Calculated properties

According to HSE06@PBE, the (1 1 0) facet of zincblende CdSe (thickness t = 4.3 Å) has a calculated minimum direct band gap of 2.693 eV. Measurements on bulk CdSe (zincblende, F-43m) find a band gap of 1.7 eV (300 K).
At the GGA-PBEsol level, the (1 0 0) facet of CaAg (Cmcm) (thickness t = 6.1 Å) (remark: doubtful: it includes the strain energy of another functional's geometry) shows a specific surface energy of 0.8 J/m².
At the PBE0@PBE level, the (110) surface of zinc-blende SiGe (F-43m) (7.8 Å film, hydrogen-capped) shows an EA of 2.8 eV.
According to PET-OMat-S (machine-learned potential), In2Al4AsP5 (P3m1) has a polycrystalline transverse sound velocity of 3.387 km/s and a Debye temperature from elastic constants of 394.1 K.
According to GGA-PBEsol, the (10-10) facet of GaSc2N3 (P-3m1) (thickness t = 10.9 Å) has a valence band maximum below the vacuum level of 4.4 eV.
At the GGA-PBE level, a sheet of TlI shows an EA of 2.6 eV.
At the LDA level, AlGa3As3Sb (Pmm2) shows a calculated Eg of 0.2 eV.
At the r²SCAN level, Ta2W (P4/mmm) shows a length of lattice vector a of 3.246 angstrom and a lattice parameter c of 9.841 angstrom.
According to r2SCAN+D4, a neutral vacancy on the Te sublattice (VTe) (next to 4 Mg) in MgCdZnTe3 (P3m1) (48-atom supercell, referenced to the pure elements) (remark: doubtful: it includes the strain energy of another functional's geometry) has a formation enthalpy of 4.1 eV.
According to r²SCAN, HfPdSi (Pnma) has a length of lattice vector a of 6.564 angstrom, a b of 3.869 angstrom, a lattice parameter c of 7.554 angstrom, a mass per unit volume of 10.84 g/cm³, an average nearest-neighbor distance of 2.561 angstrom and a minimum interatomic distance of 2.479 angstrom. As measured, HfPdSi (Pnma) has a = 6.57, b = 3.874, c = 7.565 Å (diffraction, on the paper's own axes).
At the GGA-PBE level, InGa5P3As3 (P31m) shows a mass per unit volume of 4.678 g/cm³, an average nearest-neighbor distance of 2.437 angstrom, a length of lattice vector a of 6.955 angstrom, a lattice parameter c of 6.620 angstrom, a mean bond length at the In site for 4-fold coordination of 2.604 angstrom and a mean bond length at the Ga site for 4-fold coordination of 2.442 angstrom.
According to PBE+D3, SnSiGe2O8 (P2) (remark: doubtful) has an orientationally averaged effective hole mass (harmonic average) of 2.097 mₑ.
According to r2SCAN+rVV10, Ta2MoSi6 (C222) has a density of states N(E) averaged over approximately EF ± 0.2 eV of 0.284 states/eV per atom.
According to AM05, a neutral vacancy (VAl) in fcc Al (periodic cell with 27 atoms) (remark: doubtful: the k-mesh, or the interpolation on it, may be too coarse) has a density of states N(E) averaged over approximately EF ± 0.4 eV of 0.370 states/eV per atom.
At the PBEsol+D3 level, an atomically thin sheet of β-GaSe (2 monolayers) shows an EA of 3.8 eV. In the lab, GaSe (phase not stated) shows an electron affinity of 3.35 eV.
According to GGA-PBEsol, As at the Ge position (AsGe) in Si4GeC3 (P-43m) (1 out of 4) (remark: doubtful: it includes the strain energy of another functional's geometry) has a substitution energy E_sub of -1.4 eV.
At the GGA-PBEsol level, HfSiO4 (P2) shows a mean atomic volume of 15 Å^3/atom. In the lab, HfSiO4 (I41/amd) shows a volume of 10.73 Å³/atom (diffraction).
According to GGA-PBEsol, Ti4Al2CN (P-3m1) has a length of lattice vector a of 3.005 angstrom, a lattice parameter c of 13.56 angstrom, a mass per unit volume of 4.251 g/cm³, an average nearest-neighbor distance of 2.264 angstrom and a minimum interatomic distance of 2.070 angstrom. In experiments on Ti2AlC0.5N0.5 (alloy, hexagonal, P63/mmc), the density is 4.2 g/cm³ (polycrystal, experimental density).
According to GGA-PBE, BaSrScNbO6 (P4/nmm) has a mean atomic volume of 14 Å^3/atom.
According to GGA-PBE, the (1 0 0) facet of Mn2AlSb (P2_1) (thickness t = 4.9 Å) has a density of states N(E) averaged over approximately EF ± 0.2 eV of 0.786 states/eV per atom, a spin polarization ratio near the Fermi energy of -33.85 % and a largest local spin magnetic moment μ_spin of 3.276 Bohr magnetons.
According to PBE+D3(BJ), ScSbSe2Te (R3m) has an orientationally averaged effective hole mass (harmonic average) of 0.560 mₑ.
At the GGA-PBE level, Si at the Al position (SiAl) (site 3 of 3) in GaAl5P6 (C222) (Si doping level: 20%) shows a calculated widest band gap in the vicinity of the Fermi level of 1.443 eV and a calculated electronic gap between occupied and empty levels of 0.000 eV.
According to rev-vdW-DF2, Ge at the Bi position (GeBi) (next to 2 Se and 4 Te) in Bi2Sb4Se2Te7 (P1) (1 out of 4) (remark: doubtful: it includes the strain energy of another functional's geometry) has a substitution energy E_sub of 0.6 eV.
At the PBE+D3(BJ) level, the (1 1 0) facet of MgO (Fm-3m) (thickness t = 4.5 Å) (remark: doubtful: it includes the strain energy of another functional's geometry) shows a specific surface energy of 2.9 J/m². Measurements on MgO (Fm-3m) find a mean surface energy of 1 J/m² (298 K).